Simulation summary

MnAl2O4 spinel (Fd-3m), (311) surface, on: cation by r2SCAN+U → ΔE_ads(NH₃) at a metal/metalloid cation site -2.14 eV
Sc2CdN (P63/mmc) by r2SCAN → rigidity modulus 44 GPa, elastic modulus (E) 115 GPa
Dion–Jacobson rubidium calcium tantalate, (001)-oriented surface by r2SCAN (remark: may be polar) → surface energy 1.3 J/m^2
GaAcN (R-3m), (11-20)-oriented surface by r2SCAN → surface energy 0.9 J/m^2
Sc₂Ba₂Ge₂O (I4/mmm) by r2SCAN+rVV10 → net spin moment 0.0 Bohr magnetons per atom
silver indium molybdate (C2/c), elements: metals by HSE06 → minimum anti-site pair energy 1.47 eV
CuCoZr (Imma), (011)-oriented surface by r2SCAN → surface energy 2.0 J/m^2
RuTa₅ (C2/m), (11-2)-oriented surface by r2SCAN → surface energy 2.8 J/m^2
Ni3Sn4 (C2/m) by r2SCAN → formation energy from the elements -0.2 eV atom⁻¹; vs lab value: formation enthalpy = -168 kJ/mol
Hf₄BN₂ (C2/m), (001)-oriented surface by the study of adsorption in HSE06+D4 (starting from r2SCAN's structures) → hydrogen adsorption energy E_ads at the HSE06-D4 level -1.59 eV
GaAg₂BS₄ (I-4) by r2SCAN → D_calc 4.69 g/cm^3, formation energy ΔE_cp relative to the most competing phases 20 meV/atom, crystal binding energy relative to isolated atoms 3.81 eV atom⁻¹
epsilon-vanadium oxyphosphate (Cc) by r2SCAN → net spin moment 0.0 Bohr magnetons per atom
ZrS3 (P21/m) by G0W0@r2SCAN (with r2SCAN's spin-orbit coupling added) → smallest direct bandgap in single-shot GW (G₀W₀) with spin–orbit effects 2.33 eV, calculated difference between the direct and fundamental band gaps (G0W0+SOC) 0.08 eV
AgTi₈O₄₀S₇ (P1) by r2SCAN → calculated energy gap 1.2 eV
SnAu₂CdSe₃S (Cm) by r2SCAN+rVV10 → volume per atom 26 Å³/atom
ZrMnO₃ (R3c), (11-20)-oriented surface by r2SCAN → surface energy 1.5 J/m^2